Simulation summary

compound  symmetry  case  experiment  theory  remark  result
BaHfO7Sn2  Imma  -  -  DFT (r2SCAN)  -  volume per atom 13.4 Å^3/atom
hcp Tm  P63/mmc  +3% biaxial strain in the (0001) plane  unstrained Tm (P63/mmc): saturation moment per atom = 7.14 μB (low-temperature saturation magnetization)  DFT-PBE  -  magnetization M 1.14 μB per atom
Ba2O6SnTi  Pmm2  +1.5% uniaxial strain along [001]  -  PET-OMat-S (machine-learned potential)  -  elastic strain energy 1.281 meV/atom; σ (uniaxial, tension positive) 1.899 GPa
Sn2TiTaO6  Pmm2  +2% biaxial strain in the (001) plane, other dimensions held  -  DFT (r2SCAN)  -  DOS within ~0.2 eV of EF 0.264 states/eV per atom; elastic strain energy 9.900 meV/atom; average in-plane stress (tensile positive) 6.216 GPa
Ge2OSeZr2  P4mm  -  -  hybrid DFT (HSE06)  -  theoretical electronic band gap 0.00 eV
CHfNZr  R3m  -  -  DFT (LDA)  -  DOS within ~0.2 eV of EF 0.248 states/eV per atom; average Fermi velocity 8.362 10⁵ m/s
VNbTe4  -  sheet  -  DFT-PBEsol  -  DOS within ~0.2 eV of EF 0.556 states/eV per atom; spin polarization near EF 1.22 %; largest atomic spin magnetic moment 1.076 μB
Cu9NiPt2  P4/mmm  +3.6% shear strain between [001] and [100]  -  DFT-PBEsol  doubtful  DOS within ~0.4 eV of EF 0.482 states/eV per atom; τ 3.403 GPa
Cl6NiRu  -  atomically thin sheet  -  DFT-PBEsol  -  E_vac − E_VBM 6.28 eV
alpha-quartz SiO2  P3221  +3% uniaxial strain along [1-100], other dimensions held  -  non-SCC DFTB (tight binding)  -  elastic strain energy 2.675 meV/atom; σ (uniaxial, tension positive) 2.429 GPa
CuPt-ordered InGaSb2  R3m  +1.5% biaxial strain in the (0001) plane  -  DFT-PBEsol  without LO-TO splitting  highest phonon wavenumber at q = 0 (without LO–TO splitting) 200 cm⁻¹
Co2FeNi  P4/mmm  -  -  DFT (LDA)  -  average Fermi velocity 2.518 10⁵ m/s; GH 116.1 GPa; modulus of elasticity (Hill average) 298.1 GPa; second-order elastic constant C11 320.5 GPa; second-order elastic constant C13 188.0 GPa; second-order elastic constant C33 294.2 GPa
AlGaP2  R3m  -  -  GLLB-SC  -  electron effective mass 0.34 m_e
GeN2Sn  R3m  -  -  PET-OMat-S (machine-learned potential)  -  volume per atom 18.0 Å^3/atom
SnTe4W  P3m1  -  -  r2SCAN+rVV10  -  heat of formation 0.09 eV/atom
MgY4ScRh2  R-3m  -  -  PET-OMat-S (machine-learned potential)  -  bulk modulus K 62 GPa
NbS2Se2Sn  P3m1  at 2 GPa  -  r2SCAN+rVV10  -  DOS within ~0.2 eV of EF 0.499 states/eV per atom
B2PrRu3  P6/mmm  -1% biaxial strain in the (0001) plane  unstrained B2PrRu3 (P6/mmm): volume = 13.32 Å³/atom (diffraction)  SevenNet-0 (machine-learned potential)  -  volume per atom 13.6 Å^3/atom
FeCoTi4O8  F-43m  -  -  DFT-PBE  -  magnetization M 0.27 μB per atom
CrTaTe4  -  atomically thin sheet  -  DFT-PBE  -  DOS within ~0.2 eV of EF 0.329 states/eV per atom; spin polarization near EF -33.09 %; largest atomic spin magnetic moment 2.587 μB
GeSi3  Cm  +1% uniaxial strain along [001]  -  GFN1-xTB (tight binding)  -  elastic strain energy 0.667 meV/atom; σ (uniaxial, tension positive) 0.883 GPa
t-O2Zr  -  +1.5% biaxial strain in the (110) plane  unstrained O2Zr (P42/nmc): volume = 11.13 Å³/atom (diffraction)  PET-OMAD-S (machine-learned potential)  -  volume per atom 11.3 Å^3/atom
B2CoNi3  C2  -3.6% biaxial strain in the (100) plane  -  MACE-MPA-0 (machine-learned potential)  -  volume per atom 8.5 Å^3/atom
Ba3SrTaNbS9  P3m1  -  -  DFT-PBE  -  theoretical electronic band gap 0.50 eV